DFT results

Task: estimate the r2SCAN+U, from the elastic constants result for pyrophanite (MnTiO3) in R-3.
Answer: longitudinal elastic wave velocity of the polycrystalline aggregate 7.65 km s⁻¹, v_t (polycrystal) 3.88 km s⁻¹ and Debye temperature (T_D) derived from the elastic tensor 579 K

Task: estimate the r2SCAN, from the elastic constants result for chalcopyrite GaCuTe2 in I-42d, no. 122.
Answer: longitudinal elastic wave velocity of the polycrystalline aggregate 3.95 km s⁻¹, v_t (polycrystal) 2.19 km s⁻¹ and Debye temperature (T_D) derived from the elastic tensor 238 K
Experimentally, it has a longitudinal speed of sound of 3.985 km/s (polycrystal, ultrasonic pulse-echo), a transverse speed of sound of 2.115 km/s (polycrystal, ultrasonic pulse-echo) and a Debye temperature of 226.2 K (extrapolated to 0 K).